Computed values

1T-SiTe2 in P-3m1, +3% uniaxial strain along [11-20] by BEEF-vdW -> DOS within ~0.2 eV of EF 0.440 states/eV per atom, avg. Fermi velocity vF 5.016 10⁵ m/s, E_strain 2.263 meV/atom, uniaxial tensile stress (negative in compression) 0.755 GPa
SrCaIr2In8 in Pmm2 by mTASK -> calculated energy band gap 0.00 eV
Pb5GeO8 in P-1, -2% biaxial strain in the (001) plane by r2SCAN+rVV10 (remark: doubtful) -> CBM effective mass 1.05 m_0
BaSn2 in P6/mmm by rVV10+SOC -> mean atomic volume 36.8 Å^3/atom [observed: BaSn2 (P-3m1): volume 34.65 Å³/atom (293 K, diffraction)]